NbW2(100) (space group I4/mmm, #139) (6.4 Å film) was studied in DFT-PBEsol, where its density of states within about 0.2 eV of the Fermi level equals 0.922 states/eV per atom.
As measured, YbTe (Fm-3m) has a volume of 32.25 Å³/atom (diffraction). Within DFT-r2SCAN, rocksalt YbTe is found to have a volume of 30.9 Å³ per atom.
As measured, Se (grey, P3121) has a work function of 5.9 eV. Within r2SCAN+D4, the (110) surface of Se (space group Pbam) (18.1 Å film) is found to have a work function of 5.09 eV.
The (10-10) surface of MnNbC2 (space group P63/mmc) (9.8 Å film) was studied in DFT-PBE (remark: doubtful), where its density of states within about 0.2 eV of the Fermi level equals 0.620 states/eV per atom.
Within DFT-PBEsol, CaC2-I(110) (space group I4/mmm, #139) (10.8 Å film) is found to have an electron affinity of 3.73 eV.
Within PBE+D3(BJ), a sheet of In5GaSe6 is found to have a computed band gap of 1.72 eV.
Within DFT-r2SCAN, the point defect V_Al^0 in Al3In (space group R-3m, #166) (under -1.5% of biaxial strain in the (111) plane, 36-atom cell) is found to have a density of states within about 0.4 eV of the Fermi level of 0.412 states/eV per atom.
Within DFT-PBEsol, Ga2AlSbAs2 (space group C2, #5) is found to have a volume of 24.6 Å³ per atom.
A 2D form of BN (space group P-6m2, #187) (2 layers) was studied in rev-vdW-DF2, where its mean distance to the nearest neighbour equals 1.449 Å, its height between the outermost atoms equals 3.283 Å and its mean spacing of the layers equals 3.282 Å.
Within r2SCAN+D3(BJ), a 2D form of CaH2O2 (space group P-3m1, #164) (3 layers) is found to have an ionization potential of 5.09 eV.
As substituting for Si in SiGe7 (space group P3m1) (1 in 4) was studied in PET-MAD-S 1.6 (machine-learned potential), where its substitution energy equals 0.36 eV.
The point defect Si_Ge (next to 3 Ag and 6 Y) in YAgGe (space group P31m, #157) (1 in 9) was studied in DFT-PBEsol, where its substitution energy equals 0.16 eV.
A neutral Cs vacancy in tetragonal CsAuCl3 perovskite (space group I4/mmm) (30-atom cell, from the pure elements) was studied in DFT-r2SCAN (remark: doubtful: it includes the strain energy of another functional's geometry), where its defect formation energy equals 5.08 eV.
Within PBE+D3(BJ), a 2D form of HfSbCl (space group P3m1, #156) (1 layer) (remark: doubtful) is found to have a work function of 3.90 eV.
Within DFT-r2SCAN, Ta2WMo2(010) (space group Fmmm, #69) (6.8 Å film) (remark: doubtful: it includes the strain energy of another functional's geometry) is found to have a surface energy of 2.97 J/m².
Pt2Si3 (space group P63/mmc) was studied in DFT-PBE, where its density of states within about 0.4 eV of the Fermi level equals 0.304 states/eV per atom.
Within WC, B1 ScN(001) (4.5 Å film) is found to have an ionization potential of 3.34 eV.
The (010) surface of Ta2O5 (space group Cmmm) (19.7 Å film) was studied in DFT-PBEsol, where its ionization potential equals 5.67 eV.
Within DFT-PBE, CoMn(10-10) (space group R-3m, #166) (4.2 Å film) (remark: doubtful) is found to have a work function of 4.28 eV.
Cs2AgGaCl6 (space group P-3m1, #164) was studied in MACE-MPA-0 (machine-learned potential), where its elastic constant C44 equals 1.63 GPa and its Poisson's ratio (Hill average) equals 0.344.
As measured, GaSb (F-43m) has an ionisation energy of 4.71 eV (photothreshold). The (11-20) surface of wurtzite GaSb (space group P63mc) (12.8 Å film) was studied in DFT (LDA), where its ionization potential equals 4.79 eV.
Within DFT-PBE, a 2D form of Sn3GeS4 is found to have a mean distance to the nearest neighbour of 2.521 Å, a height between the outermost atoms of 2.882 Å, a lattice constant a of 8.059 Å, a lattice constant b of 8.523 Å, a mean distance from Ge to its 3 nearest neighbours of 2.467 Å and a mean distance from Sn to its 3 nearest neighbours of 2.708 Å.
Within r2SCAN+rVV10, the point defect V_O^0 (site 1 of 3) in CrO3 (space group Ama2, #40) (32-atom cell, O-rich) (remark: doubtful) is found to have a defect formation energy of 1.21 eV.
In the lab, undoped CeO2 (cubic, Fm-3m) shows a band gap of 3.2 eV. The point defect F_i^0 in CeO2 (space group I4_1/amd, #141) (30-atom cell) was studied in DFT (LDA), where its computed widest gap near the Fermi level equals 1.837 eV and its computed gap between filled and empty levels equals 0.000 eV.
Within WC, the point defect Nb_V in Pt2Mo-type VNi2 (space group Immm, #71) (under -0.5% of biaxial strain in the (100) plane, 20% Nb) is found to have a density of states within about 0.4 eV of the Fermi level of 0.848 states/eV per atom.
Within PBE+D3(BJ), BiSb3SeTe5 (space group Cm, #8) is found to have a lattice constant a of 19.99 Å, a lattice constant b of 4.256 Å, a lattice constant c of 7.370 Å, a density of 6.892 g/cm³, a mean distance to the nearest neighbour of 3.011 Å and a β of the conventional cell of 97.16 °.
Within DFT-r2SCAN, the point defect N_O (next to 3 Cd and 3 Mg) in Mg2CdO3 (space group P-3m1, #164) (1 in 12) (remark: doubtful) is found to have a net spin moment of the cell of 1 μB and a largest spin moment on one atom of 0.592 μB.
Within DFT (LDA), Hf2ZrS6 (space group C2/m) (remark: doubtful: it includes the strain energy of another functional's geometry) is found to have an energy of formation of -1.78 eV per atom.
Within DFT-r2SCAN, Tl2VCS(11-20) (space group P-6m2, #187) (6.9 Å film) (remark: doubtful: it includes the strain energy of another functional's geometry) is found to have a surface energy of 0.31 J/m².
A 2D form of Zr2TiSe6 was studied in PET-MAD-S 1.6 (machine-learned potential), where its highest zone-centre vibration of the computed cell equals 273.2 cm⁻¹.
Within WC, a 2D form of Hf2S3Se is found to have an electron affinity of 5.09 eV.
In2AlGaO6 (space group R3, #146) was studied in MACE-MPA-0 (machine-learned potential), where its volume equals 11.0 Å³ per atom.